Calculated properties

HSE06 run on Na2TlInCl4 (Imma) finished: average volume per atom = 28.1 Å³ per atom
LDA run on Sc3CoZn2 (P4/mmm) finished: average volume per atom = 16.0 Å³ per atom
rVV10 run on C8O4Te2 (Pnnm), +2% (001) biaxial strain finished: average volume per atom = 16.5 Å³ per atom
rigid-ion Morse (force field) run on GeO2 (germania) (Fm-3m) finished: average volume per atom = 8.9 Å³ per atom [observed: GeO2 (P42/mnm): volume 9.23 Å³/atom (diffraction)]
r²SCAN run on Sc8AsPBi6 (Immm), +0.5% biaxial strain in the (100) plane finished: average volume per atom = 25.4 Å³ per atom
PBEsol run on La3Zn4Sn2 (C2/m) finished: average volume per atom = 24.2 Å³ per atom
PBEsol run on CaInSn (P6_3/mmc) finished: average volume per atom = 26.1 Å³ per atom
r²SCAN run on B3AlSb3As (Pmm2) finished: average volume per atom = 19.5 Å³ per atom
SevenNet-0 (machine-learned potential) run on LaPtAu2 (C2/c), at a pressure of 1.5 GPa finished: average volume per atom = 21.6 Å³ per atom
PET-MAD-S 1.6 (machine-learned potential) run on GeMo2C2Sn (I-4m2) finished: average volume per atom = 16.9 Å³ per atom
vdW-DF3-opt1 run on MoCu (Pmma) finished: average volume per atom = 13.4 Å³ per atom
PBEsol run on SiO2 (silica) (I4_1/amd) finished: average volume per atom = 20.1 Å³ per atom [observed: SiO2 (P3121): volume 12.62 Å³/atom (diffraction)]
PBEsol run on NbAl4 (I4/m) finished: average volume per atom = 16.0 Å³ per atom
r²SCAN run on Cu4Si (I4/m), uniaxial strain ∥ [110]: +0.5% finished: average volume per atom = 11.6 Å³ per atom
EAM (force field) run on TiCoNiCu (Pmmm) (remark: doubtful: it relaxed to a cell whose proportions differ from the given one's by over 8%) finished: average volume per atom = 12.6 Å³ per atom
PBEsol run on CuC2N3 (copper(I) dicyanamide) (Pnma) finished: average volume per atom = 13.8 Å³ per atom
PBEsol run on Li2CrCl4 (C2/m) finished: average volume per atom = 18.9 Å³ per atom [observed: Li2CrCl4 (C2/c): volume 20.39 Å³/atom (diffraction)]
PBEsol run on VNi5 (Cmmm), uniaxial strain ∥ [001]: +3% finished: average volume per atom = 10.7 Å³ per atom
EAM (force field) run on Co3PtNi2 (I41/amd), +2.4% biaxial strain in the (001) plane finished: average volume per atom = 11.5 Å³ per atom
MEAM (force field) run on Co3Ni2 (P4/mmm), +2.25% biaxial strain in the (110) plane finished: average volume per atom = 11.2 Å³ per atom
SevenNet-0 (machine-learned potential) run on InGa6Sb5As2 (R3m), +1.5% (0001) biaxial strain finished: average volume per atom = 29.6 Å³ per atom
HSE06 run on K2Cd2STeSe (Cm), +1.5% (001) biaxial strain finished: average volume per atom = 32.8 Å³ per atom
HSE06 run on Na2InBS4 (I-4) finished: average volume per atom = 21.5 Å³ per atom
TM run on GeTiO3 (Pm-3m) finished: average volume per atom = 11.6 Å³ per atom